{"compound": "Y3Ru2Sn", "space_group": "P4/mmm", "method": "r2SCAN", "formation enthalpy [eV per atom]": -0.5}
{"compound": "CrGaF₆", "space_group": "R3̄", "method": "PBEsol", "electron effective mass [mₑ]": 2.26}
{"compound": "Pb₂CrWO₆", "space_group": "Fm3̄m", "system": "+1.6% uniaxial strain along [110]", "method": "PBEsol", "magnetic moment per atom [Bohr magnetons per atom]": 0.2}
{"compound": "Cd₃Be₂S₅", "space_group": "Imm2", "system": "on the lattice of Cd3Be2Se5", "method": "DD-r2SCANH", "calculated smallest direct gap [eV]": 2.837}
{"compound": "Be₂Zn₃S₅", "space_group": "R3m", "system": "+2.4% uniaxial strain along [0001], other dimensions held", "method": "PBEsol", "calculated band gap Eg [eV]": 2.5}
{"compound": "Li₁₄Mn₂O₉", "space_group": "P3̄", "method": "HSE06", "a-axis length [Å]": 5.798, "unit cell dimension c [Å]": 7.980, "volumetric mass density [g/cm3]": 2.509, "average nearest-neighbor distance [Å]": 1.889, "shortest O nearest-neighbour distance [Å]": 1.863, "maximum first-shell bond length around oxygen [Å]": 2.176}
{"compound": "C₇H₁₀O₅", "space_group": "P1", "method": "r2SCAN+rVV10", "remark": "doubtful", "average volume per atom [Å3/atom]": 8, "experimental value": "volume = 8.71 Å³/atom (100 K, diffraction)"}
{"compound": "cubic nickel diphosphide", "space_group": "Pa3̄", "method": "SCAN", "formation enthalpy [eV per atom]": -0.4, "experimental value": "NiP2 (C2/c): formation enthalpy = -129.3 kJ/mol (298 K, relative to white phosphorus)"}